DFT results

Hg3ZnS4 (No. 215) by r²SCAN => shear modulus 18 GPa, Young's modulus 50 GPa
ThAlSi2 (No. 164) by r²SCAN => shear modulus 46 GPa, Young's modulus 120 GPa
Ca8Bi4H2O (I4/mmm) by r²SCAN+rVV10 => shear modulus 33 GPa, Young's modulus 80 GPa
TaMn (No. 221) by r²SCAN => shear modulus 129 GPa, Young's modulus 332 GPa
BaAl2H8 (No. 128) by r²SCAN => shear modulus 21 GPa, Young's modulus 52 GPa
ReNi (No. 123) by r²SCAN => shear modulus 117 GPa, Young's modulus 312 GPa
MgCdTi2O6 (No. 146) by r²SCAN => shear modulus 75 GPa, Young's modulus 195 GPa
HfTaC2 (No. 166) by r²SCAN => shear modulus 220 GPa, Young's modulus 529 GPa [observed: HfTaC2 (alloy, Fm-3m): Young's modulus 549 GPa (95.7% dense)]